rhombohedral HfNbCN [R3m, no. 160] was studied in PBEsol+SOC, where its density of states within about 0.2 eV of the Fermi level equals 0.321 states/eV per atom and its mean Fermi velocity equals 6.961 10⁵ m/s.
monoclinic ordered Ge0.5Si2.5N4 [Pm, no. 6] (+1.12% [001]/[010] shear strain) was studied in PET-OMAD-S+D3(BJ) (machine-learned potential), where its energy relative to the unstrained cell equals 0.353 meV/atom and its shear stress equals 0.927 GPa.
Within PBEsol, orthorhombic MgZnSiO4 [Imma, no. 74] (under uniaxial strain of -1.2% in the [010] direction) is found to have a volume of 9.5 Å³ per atom.
Within RPBE, orthorhombic ordered Ta0.5Nb0.5P [Imm2, no. 44] (remark: doubtful: it includes the strain energy of another functional's geometry) is found to have an energy of formation of -0.93 eV per atom.
Within PBE, monoclinic CoRu3Si4 [Pm, no. 6] (P = 4 GPa) is found to have a lattice constant a of 5.661 Å, a lattice constant b of 2.932 Å, a lattice constant c of 6.258 Å, a density of 7.586 g/cm³, a mean distance to the nearest neighbour of 2.386 Å and a shortest distance from Si to its first shell of neighbours of 2.338 Å.
Within PBE, a freestanding sheet of Sn3Se4S2 (uniaxial strain ε_yy = +2%, y in-plane and ⊥ shortest lattice vector) is found to have a hole mass (harmonic mean over directions) of 0.459 m_e, an energy relative to the unstrained cell of 2.855 meV/atom and a uniaxial stress, positive in tension of 1.081 N/m.
YSc4N5 [C2/m] was studied in r2SCAN+D3(BJ), where its energy of formation equals -2.19 eV per atom.
Fe2CoPtNi4 [Pmmm] (+2.25% shear strain between [100] and [010]) was studied in PET-OMat-S (machine-learned potential), where its energy relative to the unstrained cell equals 2.392 meV/atom and its shear stress equals 2.914 GPa.
Within PBE, tetragonal Y2CoTiO6 [P4/mmm, no. 123] is found to have an energy of formation of -2.62 eV per atom.
Within HSE06, CuPt-ordered GaP0.5As0.5 [R3m, no. 160] (under uniaxial strain of +0.8% in the [0001] direction) is found to have a calculated band gap of 1.57 eV. When unstrained GaP0.5As0.5 (alloy, F-43m) is measured, the band gap is 2.0 eV (300 K).
Within PET-MAD-S 1.6 (machine-learned potential), orthorhombic Pt3Cu [Pmmm, no. 47] (P = 10 GPa) is found to have a volume of 13.9 Å³ per atom.
cubic ordered Sr0.75Ca0.25F2 [Pm-3m, no. 221] was studied in PBE, where its static permittivity equals 8.4.